Formula; Symmetry; Case; Theory; Remark; Result; measured
Sb4Al2P3As3; P3m1; -; PBE+D3(BJ); -; mean atomic volume 27.6 Å^3/atom; -
InSbSe3; R3m; -; DFT-LDA; doubtful: the gap is so narrow that the bands may be inverted; m_e* 0.22 m0; -
BaMgGa4; Pmmm; -; GGA-PBE; without LO-TO splitting; highest Γ-point phonon frequency 252 cm⁻¹; -
Pb2ZrTiO6; Pmm2; under biaxial strain of +1.6% in the (001) plane, other dimensions fixed; GGA-PBEsol; -; "mean NN distance 2.044 Å; minimum first-shell distance around Pb 2.469 Å; maximum distance from Pb to its first-shell neighbors 2.963 Å"; -
SrCaAu4As4; C2/m; -; GGA-PBEsol; -; avg. NN distance at the Au site (4 neighbors) 2.694 Å; -
TiNbAl6; C2/m; -; GGA-PBE; -; density of states N(E) averaged over approximately E_F ± 0.2 eV 0.322 states/eV per atom; -
CuCoTiO4; Imma; -1.5% (001) biaxial strain; GGA-PBEsol; -; mean atomic volume 9.7 Å^3/atom; -
WN; P63mc; -; revPBE; -; calculated E_g 0.00 eV; -
tetragonal FeTe; P4/nmm; -; rev-vdW-DF2; -; mean atomic volume 21.1 Å^3/atom; FeTe (P63/mmc): volume 17.67 Å³/atom (diffraction)
CdPb4Se5; I-4m2; -; PET-OMAD-S (machine-learned potential); -; formation energy -0.33 eV/atom; -
KIn2Ga; F-43m; -; WC; -; frequency of the lowest Γ-point optical mode (negative values denote imaginary frequencies) 72.05 cm⁻¹; -
BaSrZr2O6; Amm2; +2% (001) biaxial strain; rigid-ion Morse (force field); doubtful; "elastic strain energy 11.64 meV/atom; ⟨σ_∥⟩ (tension positive) 6.186 GPa"; -
NbCo2; P-3m1; -; GGA-PBEsol; -; formation energy 0.24 eV/atom; NbCo2 (Fd-3m): formation enthalpy -0.198 eV/atom (298 K)
WSnSe4; P-6m2; -; r2SCAN meta-GGA; -; density of states N(E) averaged over approximately E_F ± 0.2 eV 0.262 states/eV per atom; -
spinel ZnFe2O4; -; ISPIN = 1; WC; doubtful: it includes the strain energy of another functional's geometry; E − E_FM (reference started ferromagnetic) -207.8 meV per Fe atom; -
Hf3ZrC4; Cmmm; -; GGA-PBEsol; -; mean atomic volume 12.3 Å^3/atom; -